{"formula": "Ge2SSe3", "sg": "C2", "case": "biaxial ε∥ = -1.2%, (001) plane", "xc": "SevenNet-0 (machine-learned potential)", "volume [Å3/atom]": 28.0}
{"formula": "CsPbCl3", "sg": "Pnma", "xc": "PET-OMAD-S+D3(BJ) (machine-learned potential)", "volume [Å3/atom]": 30.6, "observed": "CsPbCl3 (Pm-3m): volume = 35.22 Å³/atom (diffraction)"}
{"formula": "GaAl3S4", "sg": "I-42m", "xc": "rev-vdW-DF2", "volume [Å3/atom]": 21.1}
{"formula": "Sn2SSe", "sg": "R-3m", "xc": "DFT-PBEsol", "volume [Å3/atom]": 24.9}
{"formula": "In2PAs", "sg": "P3m1", "case": "uniaxial [0001] strain of -1.5%", "xc": "GFN1-xTB (tight binding)", "volume [Å3/atom]": 27.1}
{"formula": "MgGeO2", "sg": "P4/nmm", "xc": "rev-vdW-DF2", "volume [Å3/atom]": 15.4}
{"formula": "Pb4Te3Se", "sg": "P-43m", "xc": "DFT (LDA)", "volume [Å3/atom]": 43.4}
{"formula": "In7GaAs8", "sg": "Pm", "case": "biaxial ε∥ = -2.25%, (001) plane", "xc": "DFT-r2SCAN", "volume [Å3/atom]": 26.9}
{"formula": "Cs2TlBiF6", "sg": "Fm-3m", "xc": "DFT-PBE", "volume [Å3/atom]": 24.6, "observed": "volume = 23.01 Å³/atom (diffraction)"}
{"formula": "PdPtNi2", "sg": "Pmm2", "xc": "DFT-PBE", "volume [Å3/atom]": 13.3}
{"formula": "Ti4ZnPbC2", "sg": "P-6m2", "case": "uniaxial [11-20] strain of -3%", "xc": "MACE-MPA-0 (machine-learned potential)", "volume [Å3/atom]": 14.6}
{"formula": "CSi9", "sg": "Imm2", "xc": "GFN1-xTB (tight binding)", "volume [Å3/atom]": 19.4}
{"formula": "cubic GeS", "sg": "Fm-3m", "xc": "r²SCAN+rVV10", "volume [Å3/atom]": 19.4, "observed": "GeS (Pnma): volume = 20.48 Å³/atom (diffraction)"}
{"formula": "Ni2Co3AgAl6", "sg": "P-3m1", "xc": "PET-OMat-S (machine-learned potential)", "volume [Å3/atom]": 12.6}
{"formula": "Li2BiNbO6", "sg": "R-3", "xc": "vdW-DF", "volume [Å3/atom]": 12.3}
{"formula": "Ge9Si", "sg": "I-4m2", "xc": "GFN1-xTB (tight binding)", "volume [Å3/atom]": 24.1}
{"formula": "LiBa2LaTi4O12", "sg": "I4/mmm", "xc": "SevenNet-l3i5 (machine-learned potential)", "volume [Å3/atom]": 12.5}
{"formula": "Ga4AlIn3P8", "sg": "R3m", "xc": "DFT (LDA)", "volume [Å3/atom]": 21.5}
{"formula": "MgZnO2", "sg": "P1", "case": "Cm configuration, 58% heteroatomic pairs", "xc": "MACE-MPA-0+D3(BJ) (machine-learned potential)", "volume [Å3/atom]": 12.0}
{"formula": "aphthitalite (K3NaS2O8)", "case": "under an applied pressure of 10 GPa", "xc": "PET-MAD-S 1.6 (machine-learned potential)", "volume [Å3/atom]": 12.2, "observed": "K3NaS2O8 (P-3m1) at ambient pressure: volume = 14.59 Å³/atom (diffraction)"}
{"formula": "Ga8Te2Se5S", "sg": "P3m1", "xc": "PBE+D3(BJ)", "volume [Å3/atom]": 25.6}
{"formula": "InAuO", "sg": "Cmme", "xc": "DFT (LDA)", "volume [Å3/atom]": 18.9}
{"formula": "TiWC", "sg": "P3m1", "case": "at 5 GPa", "xc": "DFT-PBEsol", "volume [Å3/atom]": 12.1}
{"formula": "Ge2Si", "sg": "Imm2", "xc": "DFT-r2SCAN", "volume [Å3/atom]": 21.8}
{"formula": "PbZrO3", "sg": "P4mm", "case": "+1.5% biaxial strain in the (100) plane", "xc": "DFT-PBE", "volume [Å3/atom]": 15.3, "observed": "unstrained PbZrO3 (Pbam): volume = 14.25 Å³/atom (300 K, diffraction)"}
{"formula": "HfTi2V3N6", "sg": "C2/m", "case": "uniaxial [001] strain of -1%", "xc": "PET-OMAD-S (machine-learned potential)", "volume [Å3/atom]": 9.2}
{"formula": "Li2Sn", "sg": "Fm-3m", "xc": "PET-OMat-S (machine-learned potential)", "volume [Å3/atom]": 23.4}
{"formula": "FeNi2", "sg": "Cmmm", "case": "biaxial ε∥ = +1.5%, (100) plane", "xc": "EAM (force field)", "volume [Å3/atom]": 10.5}
{"formula": "MnFePtNi9", "sg": "Amm2", "xc": "DFT-PBEsol", "volume [Å3/atom]": 11.1}
{"formula": "filled skutterudite LaFe4P12", "case": "biaxial ε∥ = +1%, (001) plane", "xc": "DFT-PBEsol", "volume [Å3/atom]": 13.9, "observed": "unstrained LaFe4P12 (Im-3): volume = 14.13 Å³/atom (diffraction)"}
{"formula": "K2PdC2", "sg": "P-3m1", "xc": "PET-MAD-S 1.6 (machine-learned potential)", "volume [Å3/atom]": 23.8}
{"formula": "Ba2FeNbO6", "sg": "P4/mmm", "xc": "DFT-PBE", "volume [Å3/atom]": 13.8}